[r²SCAN] wadsleyite (Mg2SiO4): shear modulus = 115 GPa, Young's modulus = 282 GPa, Poisson ratio = 0.23, density = 3.47 g/cm³, hydrostatic bulk modulus = 171 GPa, universal anisotropy index = 0.14; vs expt.: shear modulus = 113.9 GPa (polycrystal, 295 K, resonant ultrasound spectroscopy), density = 3.474 g/cm³ (wadsleyite), bulk modulus = 172 GPa (wadsleyite, 298 K); Mg2SiO4 (Pnma): Young's modulus = 198 GPa (296 K, from the bulk modulus and Poisson's ratio measured by Chung), Poisson's ratio = 0.242 (296 K, quoted from Chung)
[r2SCAN+U] FePaV2O6 (#1): nearest neighbours (V–O) = 1.97 Å, nearest neighbours (Fe–O) = 2.04 Å, nearest neighbours (Pa–O) = 2.13 Å
[r2SCAN+rVV10] WMoTe2Se2 (#156): electrons per atom (filled shells, W 5d) = 5.1, band centre from the valence band top (filled shells, W 5d) = -3.02 eV, electrons per atom (filled shells, Mo 4d) = 5.3, band centre from the valence band top (filled shells, Mo 4d) = -2.93 eV, electrons per atom (filled shells, Te 5s) = 1.8, band centre from the valence band top (filled shells, Te 5s) = -11.87 eV
[r2SCAN+rVV10] C2H6MnO6P2 (#2): mean electron effective mass = 10.00 m_e
[r²SCAN] Nb2Rh2In (#127): field gradient Vzz (In) = 4.17 ×10²¹ V/m², field gradient's asymmetry (In) = 0.00, quadrupole coupling size (In) = 77.8 MHz, highest NQR line (In) = 13.0 MHz
[r2SCAN+U] CaY2VO6 (P1): electron density of states mass = 16 m_e, effective density of conduction states at 300 K = 1.5e+21 per cm³, distance to the next conduction band of its spin = 0.01 eV, distance to the conduction bottom of the other spin = 0.71 eV, hole mass = 11 m_e, hole density of states mass = 9.9 m_e
[r²SCAN] TiNb5Sn2 (P-4m2), 119Sn Mössbauer spectrum: isomer shift against CaSnO3 or SnO2 (Sn) = 1.41 mm/s, quadrupole splitting (Sn) = -0.10 mm/s, field gradient Vzz (Sn) = 1.16 ×10²¹ V/m², field gradient's asymmetry (Sn) = 0.22
[r²SCAN] La8FeIn2 (#12): volume = 31.6 Å³/atom
[r²SCAN] Zr2PtZn16 (R3m): theoretical band gap = 0.00 eV
[r2SCAN shifted to the HSE06 gap] CuMgF5 (#71): refractive index at 589 nm (along a) = 1.87, refractive index at 589 nm (along b) = 1.75, refractive index at 589 nm (along c) = 1.58
[r²SCAN] Sr2MgAu4Zn3 (#115): nearest neighbours (Au–Zn) = 2.57 Å, nearest neighbours (Mg–Au) = 2.70 Å, nearest neighbours (Sr–Au) = 3.39 Å
[r²SCAN] L12 NbIr3: mean Bader basin volume (Nb) = 11.0 Å³, mean Bader basin volume (Ir) = 16.1 Å³